Simulation summary

B20 manganese monosilicide, -0.8% strain applied along the [111] axis; DFT (PBE); magnetic moment 0.4 μB/atom; vs observed: unstrained MnSi (P213): saturation moment per atom = 0.2 μB (magnetization measurement)
VSeTe (P-3m1, trigonal), using the MoSeTe cell parameters; TPSS; magnetic moment 0.3 μB/atom
L12 PtFe3 (Pm-3m); r2SCAN meta-GGA; magnetic moment 2.3 μB/atom; vs observed: saturation moment per atom = 2.15 μB
Ce2TeI2, 2D sheet, using the La2TeI2 cell parameters; DFT-LDA; magnetic moment 0.4 μB/atom
MoReSSe3 (P3m1); r²SCAN+rVV10; magnetic moment 0.1 μB/atom
NiPd (P-6m2, hexagonal), biaxial ε∥ = +1.5%, (10-10) plane; DFT (PBEsol); magnetic moment 0.5 μB/atom
MnCoO3 (R-3, rhombohedral), -1.5% strain applied along the [0001] axis; DFT (PBEsol); magnetic moment 0.0 μB/atom; vs observed: unstrained MnCoO3 (ilmenite, R-3): saturation moment per atom = 0.14 μB (approximate, per formula unit)
KYCrO4 (Pbcm); PBE+U; magnetic moment 0.0 μB/atom
VTe2 (vanadium ditelluride), 2D sheet, strained +2% along both in-plane axes; DFT-LDA (remark: doubtful); magnetic moment 0.1 μB/atom
NbTiHf2O8 (P1, triclinic); DFT (PBEsol); magnetic moment 0.1 μB/atom
Ba2SrMn3O7 (Pmmm); PBE+U; magnetic moment 1.0 μB/atom
Al2Cu3Co3 (R-3m, rhombohedral); r2SCAN meta-GGA; magnetic moment 0.5 μB/atom
GaAu2Gd2P (P-6m2, hexagonal); r2SCAN meta-GGA; magnetic moment 2.4 μB/atom
Fe2CuPt3Ni2 (Pmmm); TPSS (remark: not the ground state); magnetic moment 1.1 μB/atom
A-gadolinia, -4.5% strain applied along the [1-100] axis; DFT (PBEsol); magnetic moment 2.8 μB/atom
VHfO4 (P2_1, monoclinic), spins antiparallel between neighbouring (010) planes; LDA+U; magnetic moment 0.0 μB/atom
K2NiO2 (I4/mmm), -1.2% biaxial strain in the (001) plane; PW91; magnetic moment 0.4 μB/atom
PtMnSe2 (P-3m1, trigonal); DFT (PBEsol); magnetic moment 0.0 μB/atom
CrKF4 (Fd-3m, cubic); PBE+U; magnetic moment 0.5 μB/atom
FeRu (Cmmm, orthorhombic); LAK; magnetic moment 2.2 μB/atom
ordered Ta0.5Nb0.5Co2 (R-3m, rhombohedral), biaxial ε∥ = +3%, (0001) plane; AM05; magnetic moment 0.2 μB/atom
PdCuAgCo (P3m1, trigonal), +2.4% biaxial strain in (0001), no Poisson relaxation; DFT (PBE); magnetic moment 0.5 μB/atom
CoCdO2 (R-3m, rhombohedral), biaxial ε∥ = +3.6%, (0001) plane; DFT (PBE); magnetic moment 0.8 μB/atom
LiV2O5 (Pnma); HSEsol; magnetic moment 0.1 μB/atom
VTiO4 (Pmmm, orthorhombic); DFT (PBEsol); magnetic moment 0.2 μB/atom
Mn2P2S3Te3, 2D sheet; PW91; magnetic moment 0.9 μB/atom
YFeO3 (yttrium orthoferrite) (P6_3/mmc, hexagonal), biaxial ε∥ = +3%, (0001) plane; r2SCAN meta-GGA (remark: not the ground state); magnetic moment 1.0 μB/atom
Fe5Ti3 (Im-3m, cubic); PW91; magnetic moment 0.5 μB/atom
MnZnO3 (I4/mcm, tetragonal); SCAN; magnetic moment 0.0 μB/atom
Mo3Fe3N (Fd-3m); r²SCAN+rVV10 (remark: not the ground state); magnetic moment 1.0 μB/atom
CuCs2F6 (Fm-3m, cubic), -3% strain applied along the [111] axis; DFT (PBEsol); magnetic moment 0.1 μB/atom
L12 FePd3; PW91 (remark: doubtful); magnetic moment 1.1 μB/atom; vs observed: saturation moment per atom = 1.1 μB (Cu3Au type, atomically ordered, low temperature)